DFT results

Q: What does DFT (PBEsol) give for CdHg₃Zn₂Te₆ (P3m1)?
A: The cell volume per atom is 32.2 A^3/atom.

Q: What does DFT (PBEsol) give for Na₂LiInBr₆ (R3)?
A: The cell volume per atom is 29.4 A^3/atom.

Q: What does PET-MAD-S 1.6 (machine-learned potential) give for InGaSn₂ (P4/mmm)?
A: The lowest zone-center optical phonon frequency (negative if imaginary) is 26.80 cm⁻¹.

Task: estimate the DFT (PBEsol) result for MgPSe₂Br (C2/m).
Answer: enthalpy of formation -0.70 eV per atom

Q: What does PET-OMAD-S+D3(BJ) (machine-learned potential) give for MgZnTe₂ (P4̄m2) (-2.25% (001) biaxial strain)?
A: The cell volume per atom is 28.9 A^3/atom.

Q: What does DFT-LDA give for Ti₂Ta₂Ru (I4/mmm) (at the lattice parameters of Ti₂Mo₂Ru)?
A: The density of states N(E) averaged over approximately EF ± 0.2 eV is 1.042 states/eV per atom.

Task: estimate the HSE06 hybrid DFT result for Sn₂Pt₂S₇Te (Cm).
Answer: shortest Pt–neighbor distance in the first coordination shell 2.366 Å and largest Pt–ligand distance in the first coordination shell 2.633 Å

Q: What does vdW-DF3-opt1 give for LiAg2NbSe2S2 (P2)?
A: The cell volume per atom is 26.9 A^3/atom.

Q: What does r2SCAN meta-GGA give for Au5Ag (P4/mmm) (on the lattice of Au5Cu)?
A: The density of states N(E) averaged over approximately EF ± 0.2 eV is 0.256 states/eV per atom.

Task: estimate the DFT-LDA result for germanium monoselenide (R3̄m) (applied [11̄00]–[112̄0] shear of +1.2%) (remark: without LO-TO splitting).
Answer: highest phonon wavenumber at q = 0 (without LO–TO splitting) 256 cm⁻¹
When unstrained GeSe (gamma, hexagonal layered, P63mc) is measured, the highest zone-centre phonon is 269 cm⁻¹ (Raman spectroscopy).

Task: estimate the HSE06 hybrid DFT result for Ge₉C (R3m).
Answer: density of states N(E) averaged over approximately EF ± 0.2 eV 0.052 states/eV per atom

Q: What does BEEF-vdW give for Ba₃Au₂Zn₂As₄ (P3̄m1) (+3% uniaxial deformation along [11̄00])?
A: The E_strained − E_unstrained is 5.030 meV/atom and the axial stress under uniaxial loading (tensile positive) is 2.011 GPa.

Task: estimate the DFT-LDA result for MoSbBi (I4/mmm) (+1% (001) biaxial strain).
Answer: density of states N(E) averaged over approximately EF ± 0.2 eV 0.576 states/eV per atom

Task: estimate the DFT (PBEsol) result for AuSnSb₂ (Cmmm).
Answer: lowest zone-center optical phonon frequency (negative if imaginary) 61.81 cm⁻¹

Task: estimate the SCAN+rVV10 result for Cd₂MnS₃ (P6₃mc) (remark: not the ground state).
Answer: net spin moment 0.83 μB/atom

Task: estimate the r2SCAN meta-GGA result for Al2PSb (P3m1) (+3% biaxial strain in the (0001) plane, other dimensions held) (remark: without LO-TO splitting).
Answer: highest phonon wavenumber at q = 0 (without LO–TO splitting) 397 cm⁻¹